According to PET-MAD-S 1.6 (machine-learned potential), Ga3Cd2ZnV (space group #12) has an average volume per atom of 17.8 Å³ per atom.
According to GGA-PBEsol, TlPbRbBr6 (space group #149) has an average volume per atom of 39.4 Å³ per atom.
At the GGA-PBEsol level, Sc5YS6 (space group #12) shows an average volume per atom of 17.6 Å³ per atom.
According to HSE, BiInCsH (space group #156) has an average volume per atom of 33.8 Å³ per atom.
According to PET-OMat-S+D3(BJ) (machine-learned potential), Hf4Ir3RhAs4 (space group P-43m) has an average volume per atom of 18.5 Å³ per atom.
According to rVV10, PdPS (palladium phosphide sulfide) (space group #60) has an average volume per atom of 19.0 Å³ per atom.
According to HSE, Cd2Ba4AsP3 (space group #8) has an average volume per atom of 31.2 Å³ per atom.
At the r²SCAN level, Hg3Sr (space group #194) shows an average volume per atom of 27.4 Å³ per atom.
At the r²SCAN level, Al4Cu2AsPSe4 (space group #21) shows an average volume per atom of 21.6 Å³ per atom.
At the PET-OMat-S (machine-learned potential) level, In3Rh2ScHf2 (space group #40) shows an average volume per atom of 20.0 Å³ per atom.
At the HSE06+D3 level, Cd2MgCl6 (space group #12) shows an average volume per atom of 24.8 Å³ per atom.
At the GGA-PBEsol level, ordered Fe5Sn0.5Si0.5 (space group #12) shows an average volume per atom of 11.5 Å³ per atom.
At the PET-MAD-S 1.6 (machine-learned potential) level, PtB (platinum monoboride) (space group #139) shows an average volume per atom of 13.9 Å³ per atom. In the lab, PtB (P63/mmc) shows a volume of 9.91 Å³/atom (diffraction).
According to GGA-PBEsol, Zr4HfInN4 (space group #8) has an average volume per atom of 14.3 Å³ per atom.
According to r²SCAN, Al15Ag2NiTi3 (space group #8) has an average volume per atom of 15.9 Å³ per atom.
According to rVV10, Te (tellurium) (space group #5) has an average volume per atom of 35.5 Å³ per atom. In experiments on Te (P3121), the volume is 34.00 Å³/atom (diffraction).